DFT results

* Sn2SrCaO6 in P4/mmm: HSE06@PBE computed minimum direct band gap 4.234 eV
* Y2CsCAs in P4mm, +1% biaxial strain in (001), no Poisson relaxation: HSE06@PBE computed minimum direct band gap 1.370 eV
* Ba2OI2 in Cmmm: r2SCAN+D3(BJ) computed minimum direct band gap 3.086 eV
* Zr2CaBaO6 in P4/mmm: SCAN computed minimum direct band gap 4.112 eV
* SnHfCd2O6 in I4/m: HSE06@PBE computed minimum direct band gap 2.451 eV
* AlGa3Sb4 in P3m1, sheared by +2.25% between the [1-100] and [11-20] axes: PBEsol (remark: doubtful: the gap is so narrow that the bands may be crossed or inverted) computed minimum direct band gap 0.034 eV
* GaBNP in P3m1, at 5 GPa: PBE computed minimum direct band gap 0.541 eV
* Mn2SSe in R-3m: PBEsol computed minimum direct band gap 0.555 eV
* GeSiN2O in Cc: PBE0 computed minimum direct band gap 5.903 eV
* CsCl in F-43m: GW (G₀W₀@PBE) computed minimum direct band gap 7.548 eV; vs measured: CsCl (CsCl type, Pm-3m): band gap = 8.3 eV (mostly low-temperature values)
* fluorite-type SnO2: PBE computed minimum direct band gap 1.533 eV; vs measured: SnO2 (P42/mnm): band gap = 3.6 eV (n-type)
* WSe2 in P6_3/mmc, same cell size and shape as HfSe2: HSE06 computed minimum direct band gap 1.084 eV; vs measured: unstrained WSe2 (2H, P63/mmc): smallest direct gap = 1.78 eV (single crystal, 117 K, A exciton series limit, n = 2 to 5, thickness above 200 nm, exciton absorption series)
* chalcopyrite GaCuS2 in I-42d: rSCAN computed minimum direct band gap 0.920 eV; vs measured: band gap = 2.5 eV (10 K, free-exciton photoluminescence)
* Ti2SrBaO6 in P4/mmm: LAK computed minimum direct band gap 2.548 eV; vs measured: Ti2SrBaO6 (alloy, Pm-3m): smallest direct gap = 3.96 eV (film, optical transmittance)
* orthorhombic InS, initialized in the P21/c phase: HSE06@PBE computed minimum direct band gap 2.262 eV; vs measured: smallest direct gap = 2.58 eV (orthorhombic, single crystal, 10 K, optical absorption)
* 1T-SnSe2 in P-3m1: PBE+D3 computed minimum direct band gap 0.816 eV; vs measured: smallest direct gap = 1.62 eV (optical measurement)